1. NbCr4Al3 [P4/mmm]: DFT-PBEsol longitudinal speed of sound in a polycrystal 6.811 km/s, transverse speed of sound in a polycrystal 3.980 km/s, elastic Debye temperature 547.1 K
2. Ba2CaO6Se [No. 225]: MACE-MPA-0 (machine-learned potential) longitudinal speed of sound in a polycrystal 5.590 km/s, transverse speed of sound in a polycrystal 3.258 km/s, elastic Debye temperature 442.7 K
3. NbNi7 [No. 225]: DFT-PBEsol longitudinal speed of sound in a polycrystal 6.128 km/s, transverse speed of sound in a polycrystal 3.164 km/s, elastic Debye temperature 471.8 K
4. NaO6Ra2Re [No. 225]: PET-MAD-S 1.6 (machine-learned potential) longitudinal speed of sound in a polycrystal 3.847 km/s, transverse speed of sound in a polycrystal 2.473 km/s, elastic Debye temperature 328.0 K
5. C4CoLi3 [No. 71]: DFT-PBEsol longitudinal speed of sound in a polycrystal 7.113 km/s, transverse speed of sound in a polycrystal 4.252 km/s, elastic Debye temperature 655.3 K
6. WMnFeAl [F-43m]: MACE-MPA-0 (machine-learned potential) longitudinal speed of sound in a polycrystal 5.638 km/s, transverse speed of sound in a polycrystal 2.876 km/s, elastic Debye temperature 410.9 K
7. As2Ga2InSb [No. 156]: DFT-r2SCAN longitudinal speed of sound in a polycrystal 4.338 km/s
8. FeNiPd [No. 12]: DFT-PBEsol longitudinal speed of sound in a polycrystal 5.582 km/s, transverse speed of sound in a polycrystal 2.806 km/s, elastic Debye temperature 406.6 K
9. L12 YPd3 [Pm-3m]: PET-OMAD-S (machine-learned potential) longitudinal speed of sound in a polycrystal 4.579 km/s, transverse speed of sound in a polycrystal 2.375 km/s, elastic Debye temperature 309.8 K; vs experiment: Debye temperature 312 K (polycrystal, calorimetric, low-temperature specific heat)
10. Lu2Ni2O7 [No. 227]: PET-OMAD-S (machine-learned potential) longitudinal speed of sound in a polycrystal 6.820 km/s, transverse speed of sound in a polycrystal 3.458 km/s, elastic Debye temperature 532.2 K
11. InIrMgZr [No. 216]: SevenNet-0 (machine-learned potential) longitudinal speed of sound in a polycrystal 4.055 km/s, transverse speed of sound in a polycrystal 1.161 km/s, elastic Debye temperature 148.8 K
12. Cu5Ti [No. 216]: PET-OMAD-S (machine-learned potential) longitudinal speed of sound in a polycrystal 5.526 km/s, transverse speed of sound in a polycrystal 3.013 km/s, elastic Debye temperature 433.3 K
13. Au [Fm-3m]: EAM (force field) longitudinal speed of sound in a polycrystal 3.253 km/s, transverse speed of sound in a polycrystal 1.196 km/s, elastic Debye temperature 157.2 K; vs experiment: longitudinal speed of sound 3240 m/s (293 K, hard-drawn), transverse speed of sound 1.2 km/s (polycrystal, 295 K), Debye temperature 165 K (fcc)
14. La3PbRu [No. 221], in the unit cell of La3RuSn: PET-OMAD-S (machine-learned potential) longitudinal speed of sound in a polycrystal 3.114 km/s, transverse speed of sound in a polycrystal 1.434 km/s, elastic Debye temperature 152.4 K
15. PdRuTi6 [No. 200]: MACE-MPA-0 (machine-learned potential) (remark: doubtful: the cell is unstable against strain in DFT) longitudinal speed of sound in a polycrystal 5.026 km/s, transverse speed of sound in a polycrystal 1.698 km/s, elastic Debye temperature 229.9 K
16. Fe2Sn [No. 164]: DFT-PBEsol longitudinal speed of sound in a polycrystal 4.558 km/s, transverse speed of sound in a polycrystal 1.954 km/s, elastic Debye temperature 271.3 K
17. CoCuPt2 [No. 123]: DFT-r2SCAN longitudinal speed of sound in a polycrystal 4.624 km/s, transverse speed of sound in a polycrystal 2.367 km/s, elastic Debye temperature 332.1 K
18. Al4CoNi2Pt [No. 99]: DFT-r2SCAN longitudinal speed of sound in a polycrystal 5.906 km/s, transverse speed of sound in a polycrystal 3.026 km/s, elastic Debye temperature 436.7 K
19. Mg2NSc6 [No. 225]: PET-MAD-S 1.6 (machine-learned potential) longitudinal speed of sound in a polycrystal 6.214 km/s, transverse speed of sound in a polycrystal 3.427 km/s, elastic Debye temperature 412.5 K
20. Al6Zr [No. 225]: PET-MAD-S 1.6 (machine-learned potential) longitudinal speed of sound in a polycrystal 6.795 km/s, transverse speed of sound in a polycrystal 4.003 km/s, elastic Debye temperature 498.4 K
21. InPd3 [No. 221]: PET-MAD-S 1.6 (machine-learned potential) longitudinal speed of sound in a polycrystal 4.209 km/s, transverse speed of sound in a polycrystal 2.045 km/s, elastic Debye temperature 271.5 K
22. AlFeMnRu [No. 216]: MACE-MPA-0 (machine-learned potential) (remark: not the ground state) longitudinal speed of sound in a polycrystal 6.186 km/s, transverse speed of sound in a polycrystal 3.322 km/s, elastic Debye temperature 471.3 K
23. Ge2MnY [No. 63]: DFT-PBEsol (remark: not the ground state) longitudinal speed of sound in a polycrystal 4.555 km/s, transverse speed of sound in a polycrystal 2.066 km/s, elastic Debye temperature 262.8 K
24. WPd12 [Im-3]: PET-OMat-S (machine-learned potential) longitudinal speed of sound in a polycrystal 4.289 km/s, transverse speed of sound in a polycrystal 1.937 km/s, elastic Debye temperature 258.6 K
25. BPdPt [No. 43]: DFT-PBEsol longitudinal speed of sound in a polycrystal 4.573 km/s, transverse speed of sound in a polycrystal 1.862 km/s, elastic Debye temperature 269.3 K
26. CuSn2 [Fm-3m], on the lattice of IrSn2: DFT-r2SCAN longitudinal speed of sound in a polycrystal 3.604 km/s, transverse speed of sound in a polycrystal 1.312 km/s, elastic Debye temperature 159.5 K
27. Co3NRh [No. 221]: PET-OMat-S (machine-learned potential) longitudinal speed of sound in a polycrystal 6.027 km/s, transverse speed of sound in a polycrystal 3.284 km/s, elastic Debye temperature 493.6 K
28. In6Zr [No. 225]: PET-MAD-S 1.6 (machine-learned potential) longitudinal speed of sound in a polycrystal 3.315 km/s, transverse speed of sound in a polycrystal 1.770 km/s, elastic Debye temperature 200.8 K
29. MgMo5S8 [No. 216]: MACE-MPA-0 (machine-learned potential) longitudinal speed of sound in a polycrystal 5.703 km/s, transverse speed of sound in a polycrystal 2.133 km/s, elastic Debye temperature 274.8 K
30. CaGeSe2 [No. 227]: PET-OMat-S (machine-learned potential) longitudinal speed of sound in a polycrystal 4.657 km/s, transverse speed of sound in a polycrystal 2.734 km/s, elastic Debye temperature 308.5 K
31. RhZn7 [No. 225]: SG4 longitudinal speed of sound in a polycrystal 4.653 km/s, transverse speed of sound in a polycrystal 2.286 km/s, elastic Debye temperature 320.1 K
32. Li2ZnSi [F-43m]: vdW-DF-cx longitudinal speed of sound in a polycrystal 5.929 km/s, transverse speed of sound in a polycrystal 3.776 km/s, elastic Debye temperature 515.3 K